First-principles data

HSE predicts that Ga2Al2P2NSb (space group Pmm2) has a volume of 19.1 Å³/atom.
r2SCAN+SOC predicts that RbSiH3 (space group P21/m) has a volume of 18.3 Å³/atom.
GGA-PBEsol predicts that In2GaN3 (space group Imm2) has a volume of 14.0 Å³/atom.
When Pt3Hf (P63/mmc) is measured, the volume is 15.83 Å³/atom (diffraction). BEEF-vdW predicts that L12 Pt3Hf has a volume of 16.6 Å³/atom.
HSE12 predicts that PbNi2O4 (space group Fd-3m) has a volume of 11.6 Å³/atom.
r²SCAN gives ordered Ga0.75Al0.25Sb (space group P3m1) a volume of 29.0 Å³/atom.
GGA-PBEsol gives MgCd3HgSeTe4 (space group Cm) a volume of 32.8 Å³/atom.
r²SCAN gives ordered Mg2Ge0.5Sn0.5 (space group R-3m) a volume of 23.5 Å³/atom.
mBEEF predicts that AlYF6 (space group Fm-3m) (-3% biaxial strain parallel to (001)) has a volume of 14.9 Å³/atom.
r2SCAN+D3(BJ)-ATM gives InSiTe2S (space group C2) (at 1 GPa) a volume of 27.5 Å³/atom.
GAM predicts that ordered AlP0.4Sb0.6 (space group R3m) has a volume of 26.4 Å³/atom.
r²SCAN predicts that NiFe2W (space group P4/mmm) (at 2.5 GPa) has a volume of 11.7 Å³/atom.
PET-MAD-S 1.6 (machine-learned potential) gives BiLa3Sc4O12 (space group P1) (+1% biaxial strain parallel to (001)) a volume of 13.6 Å³/atom.
r²SCAN gives double perovskite TaLa2NaO6 (-2.4% biaxial strain parallel to (010)) a volume of 13.5 Å³/atom.
PET-OMat-S (machine-learned potential) predicts that ZnTiSc2N (space group P4/mmm) has a volume of 16.0 Å³/atom.
optB88-vdW predicts that vanadium aluminium carbide MAX phase (space group P6_3/mmc) has a volume of 12.0 Å³/atom.